Simulation summary

Formula & Symmetry & System & Theory & Remark & Result & experimental value \\
\hline
zirconium niobium nitride Zr2Nb3N5 & R-3m, No. 166 & - & optB88-vdW & doubtful & D(E) averaged from about 0.2 eV below to about 0.2 eV above EF 0.470 states/eV per atom & - \\
cubic SnBaO3 & - & +0.5% strain applied along the [111] axis & DFT (PBEsol) & without LO-TO splitting & highest Γ-point phonon frequency 609 1/cm & SnBaO3 (cubic perovskite, Pm-3m): highest zone-centre phonon 723 cm⁻¹ (single crystal, LO3 mode, flux-grown, far-IR spectroscopy) \\
BaAlS2F & P4/mmm & - & PET-MAD-S 1.6 (machine-learned potential) & without LO-TO splitting & highest Γ-point phonon frequency 306 1/cm & - \\
lead titanium manganese oxide Pb2TiMnO6 & P4/mmm, No. 123 & -0.8% strain applied along the [110] axis & CHGNet 0.3.0 (machine-learned potential) & - & elastic strain energy 0.406 meV atom⁻¹; uniaxial tensile stress (negative in compression) -1.349 GPa & - \\
Ga2In2Se3Te & P3m1, No. 156 & (0001) plane strained biaxially by -4.5%, remaining dimensions unchanged & PET-OMat-S+D3(BJ) (machine-learned potential) & - & elastic strain energy 33.27 meV atom⁻¹; half-trace of the in-plane stress tensor (compression negative) -4.531 GPa & - \\
PtPd2NiSi2 & P-4m2 & - & DFT (PBEsol) & - & D(E) averaged from about 0.2 eV below to about 0.2 eV above EF 0.505 states/eV per atom & - \\
scandium niobium oxide ScNbO4 & Cmmm, No. 65 & -2.4% (010) biaxial strain & DFT (PBE) & - & mh* (harmonic average over directions) 2.224 m₀; elastic strain energy 26.12 meV atom⁻¹; half-trace of the in-plane stress tensor (compression negative) -14.95 GPa & - \\
indium scandium aluminum nitride In3ScAl2N6 & P31m, No. 157 & -1.6% strain applied along the [11-20] axis & PET-MAD-S 1.6 (machine-learned potential) & - & mean atomic volume 13.4 Å³/atom & - \\
vanadium tin sulfide VSnS4 & P2/m, No. 10 & in the VSnSe4 lattice & DFT-LDA & - & net magnetic moment μ 0.00 μB/atom & - \\
ZnCr6GeC2 & P4/mmm, No. 123 & - & DFT-LDA & - & heat of formation 0.05 eV/atom & - \\
Al2In5P2As5 & R3m, No. 160 & -1% strain applied along the [0001] axis & GFN1-xTB (tight binding) & - & elastic strain energy 0.508 meV atom⁻¹; uniaxial tensile stress (negative in compression) -0.624 GPa & - \\
AlBaBO3F2 & P-62c, No. 190 & +1.5% uniaxial deformation along [0001], cell otherwise fixed & GLLB-SC & - & calculated minimum vertical band gap 10.66 eV & unstrained AlBaBO3F2 (P-62c): optical gap 7.52 eV (UV absorption edge) \\